With PBE+D3(BJ), we obtain for Al4Te2SeS (P3) a computed band gap of 0.9 eV.
With PET-OMat-S (machine-learned potential), we obtain for CsCl-type AlRh a G_VRH of 92.50 GPa, an aggregate Young's modulus Y (VRH) of 238.7 GPa, an energy relative to the P3m1 phase of -694.6 meV atom⁻¹, a Poisson's ratio (Voigt–Reuss–Hill average) of 0.290, a polycrystalline longitudinal elastic wave velocity vl of 6.260 km s⁻¹ and a polycrystalline transverse sound velocity of 3.404 km s⁻¹.
When VC (Fm-3m) is measured, the volume is 9.14 Å³/atom (diffraction). Calculations on B1 VC with vdW-DF-cx yield a V/N of 9 Å³ per atom.
Experiment gives ScAlO3 (Pnma) a volume of 9.30 Å³/atom (283 K, diffraction). With PBEsol, we obtain for ScAlO3 (Pnma) a V/N of 10 Å³ per atom.
With r²SCAN+rVV10, we obtain for TaSe2 (R-3m) (remark: doubtful: it includes the strain energy of another functional's geometry) an energy relative to the 2H phase of 26.61 meV atom⁻¹.
Calculations on AlBiO3 (R3m) (+0.5% (0001) biaxial strain) with HSE06@PBE yield a computed band gap of 4.0 eV.
With LAK, we obtain for Al3Ga4As7 (R3m) (R3m configuration, 14% heteroatomic pairs) (remark: doubtful: it includes the strain energy of another functional's geometry) a ΔHf of -0.5 eV atom⁻¹.
Calculations on NaK5S3 (P-62m) with PBE yield a ΔHf of -0.9 eV atom⁻¹.
Calculations on Al3Pd5 (Pbam) (+1.5% (010) biaxial strain) with PBEsol yield a maximum first-shell bond length around palladium of 2.976 Å and a strain along the (010) plane normal of -1.442 %.
Calculations on Mg4CdO5 (I-4m2) with PBEsol yield a CBM effective mass of 0.34 mₑ.
Calculations on Ni2Pd2GeSi3 (Pm) with SCAN (remark: doubtful: it includes the strain energy of another functional's geometry) yield a ΔHf of -0.5 eV atom⁻¹.
With PBEsol, we obtain for Co2Mo (Fd-3m) (+1.5% [001] uniaxial strain, lateral dimensions fixed) a computed band gap of 0.0 eV.
With PBE, we obtain for V5BSi3 (P6_3/mcm) an a of 7.210 Å and a unit-cell edge length c of 4.842 Å.
With PBEsol, we obtain for Mg3Ag (P6_3/mmc) (in the unit cell of AgPb3) a mean nearest-neighbor separation of 3.251 Å and an average of the 12 shortest interatomic distances from the Mg site of 3.358 Å.
Calculations on Sn4S7Se (P3m1) with LDA (remark: doubtful: it includes the strain energy of another functional's geometry) yield a ΔHf of -0.5 eV atom⁻¹.
With PBE, we obtain for Al2ScYO6 (P-3m1) (+1% (10-10) biaxial strain) a CBM effective mass of 0.42 mₑ.
With BLYP, we obtain for MoWP3Sb (Cm) a V/N of 18 Å³ per atom.
With LDA, we obtain for GaAl3Sb4 (I212121) a mass per unit volume of 4.635 g cm⁻³, a mean nearest-neighbor separation of 2.642 Å, an a of 6.114 Å, a cell parameter along the b axis of 6.114 Å and a unit-cell edge length c of 24.45 Å.
With HSE06, we obtain for Al2PAs (Pmn2_1) (+0.8% (001) biaxial strain) a computed lowest direct band-gap energy E_dir of 2.354 eV.
With PET-OMAD-S (machine-learned potential), we obtain for SnLiMg (F-43m) (remark: without LO-TO splitting) a highest optical phonon frequency at Γ of 374 1/cm.
In the lab, ZnO (P63mc) shows an electronic permittivity of 3.7 (optical frequencies) and a refractive index of 2.013 (zincite, at 589 nm). Calculations on ZnO with PBE (remark: doubtful) yield an ε∞ (isotropic average) of 5.740 and a zero-frequency electronic refractive index (directional average) of 2.396.
Calculations on Zn3Mg5Se8 (R3m) with MACE-MPA-0+D3(BJ) (machine-learned potential) yield a lowest optical phonon frequency at Γ (imaginary shown as negative) of 35.82 1/cm.
Calculations on AsTe (Fm-3m) (+0.5% (001) biaxial strain) with LDA yield a DOS near EF (about ±0.2 eV) of 0.514 states/eV per atom, an average band velocity magnitude at EF of 15.21 10⁵ m/s, a strain energy of 0.576 meV atom⁻¹ and a mean biaxial stress (tension positive) of 0.864 GPa.
With PBEsol, we obtain for TiSiC2 (P3m1) (P3m1 configuration, 12% heteroatomic pairs) a computed band gap of 0.7 eV.
Calculations on Rb2TeCl3Br3 (R3m) (+3% uniaxial strain parallel to [11-20]) with HSE06@PBE yield a computed lowest direct band-gap energy E_dir of 3.156 eV.
Calculations on Zn7S4Se3 (R3m) with mBJ yield a CBM effective mass of 0.24 mₑ.
Calculations on tetragonal AgI (P4/nmm) with vdW-DF yield an energy relative to the P63mc phase of 1.17 meV atom⁻¹.
Calculations on NiAs2Se6 (P-31m) with RPBE yield a DOS near EF (about ±0.2 eV) of 0.880 states/eV per atom.
With PET-MAD-S 1.6 (machine-learned potential), we obtain for HfWN2 (Ama2) a G_VRH of 220.8 GPa, an aggregate Young's modulus Y (VRH) of 527.3 GPa, a frequency of the highest optical mode at Γ in the computed cell of 652.5 1/cm, a configurational energy relative to the ordered P-6m2 structure containing 25% unlike pairs of -89.01 meV atom⁻¹, a Poisson's ratio (Voigt–Reuss–Hill average) of 0.194 and a polycrystalline longitudinal elastic wave velocity vl of 6.242 km s⁻¹.
Calculations on Pb2Ti3S2 (R-3m) with LDA yield a DOS near EF (about ±0.2 eV) of 0.773 states/eV per atom, a G_VRH of 37.91 GPa, an aggregate Young's modulus Y (VRH) of 97.64 GPa, an elastic constant C11 of 142.9 GPa, an elastic constant C12 of 39.35 GPa and an elastic constant C13 of 51.79 GPa.
In the lab, unstrained SbSI (paraelectric, Pnma) shows an optical gap of 1.95 eV (300 K, optical absorption edge). Calculations on SbSI (Pnma) (+2% biaxial strain in the (001) plane) with HSE06@PBE yield a computed band gap of 2.2 eV.
Calculations on ScGdTe2 (R-3m) (-0.8% uniaxial strain parallel to [1-100]) with PBE yield an average band velocity magnitude at EF of 3.042 10⁵ m/s and a max. atomic spin moment ms of 6.845 Bohr magnetons.